CsLa3Ir3Si10 (space group Pmmn) by DFT-r2SCAN → volume 20.2 Å³ per atom
H2BPO5 (space group P1) by r2SCAN+rVV10 → volume 9.2 Å³ per atom
Y6N5 (space group C2/m) by DFT-r2SCAN → volume 16.2 Å³ per atom
TaVO5 (space group Pnma) by DFT-r2SCAN → volume 14.3 Å³ per atom [measured: volume 16.19 Å³/atom (diffraction)]
Rh8Ni12FeRe2B6 (space group Fm-3m) by DFT-r2SCAN → volume 10.9 Å³ per atom
BiMgO5P (space group P21/c) by DFT-r2SCAN → volume 12.6 Å³ per atom
BiS2 (bismuth disulfide) (space group C2/m) by r2SCAN+rVV10 → volume 24.0 Å³ per atom
Pt2Zn (space group P-3m1) by DFT-r2SCAN → volume 14.7 Å³ per atom
PtSrO3 (space group Pnma) by DFT-r2SCAN → volume 13.9 Å³ per atom
CaK4F6 (space group R-3c) by DFT-r2SCAN → volume 17.9 Å³ per atom
MgIn9 (space group R-3m) by r2SCAN+rVV10 → volume 25.2 Å³ per atom
NaZn5S5I (space group Pca21) by r2SCANh → volume 22.2 Å³ per atom
LaInN2 (space group I-42d) by DFT-HSE06 → volume 18.4 Å³ per atom
Cs2Ni5Al2O14As2 (space group P-1) by r2SCAN+U+rVV10 → volume 13.0 Å³ per atom
Rb2AsP2 (space group Fmmm) by r2SCAN+rVV10 → volume 32.3 Å³ per atom
TiMn4N5 (space group I4/m) by DFT-r2SCAN → volume 9.4 Å³ per atom
paracostibite (cobalt antimony sulfide) by DFT-r2SCAN → volume 16.8 Å³ per atom [measured: volume 16.90 Å³/atom (diffraction)]
NbCaO3 (space group Pnma) by DFT-r2SCAN → volume 12.2 Å³ per atom
YNdC (space group R-3m) by rev-vdW-DF2 → volume 23.9 Å³ per atom
TiHf2Sr2KON5 (space group P4/nmm) by DFT-r2SCAN → volume 16.1 Å³ per atom
Mg2AlSbO6 (space group R-3) by DFT-r2SCAN → volume 10.1 Å³ per atom
GdBO3 (gadolinium borate) (space group Pnma) by DFT-r2SCAN → volume 11.1 Å³ per atom [measured: GdBO3 (P63/mmc): volume 12.60 Å³/atom (diffraction)]
AlBeAgTe3 (space group C2221) by r2SCAN+rVV10 → volume 27.6 Å³ per atom
NiPd5Zn2 (space group Pmmm) by DFT-r2SCAN → volume 14.0 Å³ per atom